Relaxed structures from a DFT study of interstitial H in CdS (F-43m)

They can include metastable forms and reference structures, such as a clean host or a free molecule. Learned potentials proposed many of the starting structures, and made any amorphous part.

A periodic cell (Cd27HS27, charge +1), relaxed in r2SCAN with forces of up to 0.36 eV/Å left:
55
Lattice="-8.8163 0 8.8163 0 8.8163 8.8163 -8.8163 8.8163 0" pbc="T T T"
Cd -8.814 8.772 0.071
Cd -5.764 3.006 2.816
Cd -2.923 5.811 2.948
Cd -5.854 8.735 2.972
Cd -11.719 8.78 2.961
Cd -8.805 11.687 2.959
S -4.393 4.346 4.431
S -7.332 7.271 4.433
S -10.258 10.207 4.438
Cd -5.862 5.829 5.898
Cd -8.795 8.74 5.904
Cd -2.937 8.75 5.895
Cd -11.716 11.701 5.862
Cd -5.859 11.677 5.903
Cd -8.816 14.599 5.864
Cd -8.877 2.955 6.012
Cd -14.266 8.339 6.34
S -7.307 4.34 7.384
S -10.277 7.271 7.372
S -4.396 7.279 7.366
S -7.337 10.211 7.366
S -13.181 10.265 7.404
S -10.293 13.17 7.354
Cd -8.806 5.805 8.836
Cd -5.869 8.755 8.819
Cd -8.813 11.702 8.786
Cd -2.921 11.69 8.829
Cd -11.753 14.641 8.832
Cd -11.711 8.756 8.864
Cd -14.698 11.705 8.894
Cd -5.867 14.603 8.859
S -10.27 4.328 10.306
S -13.209 7.273 10.293
S -7.321 7.264 10.298
S -16.139 10.203 10.33
S -4.387 10.2 10.296
S -10.294 10.267 10.284
S -13.209 13.171 10.316
S -7.383 13.177 10.28
S -10.289 16.093 10.31
Cd -8.927 8.653 11.638
Cd -11.774 11.698 11.788
Cd -14.708 14.605 11.782
Cd -8.815 14.661 11.782
S -7.562 10.438 12.98
S -10.279 7.271 13.245
S -13.21 10.207 13.248
S -10.264 13.145 13.23
S -13.184 16.063 13.228
S -16.147 13.133 13.252
H -6.736 9.605 13.667
Cd -11.701 14.588 14.716
S -10.271 10.19 16.194
S -13.211 13.154 16.184
S -16.197 16.062 16.212
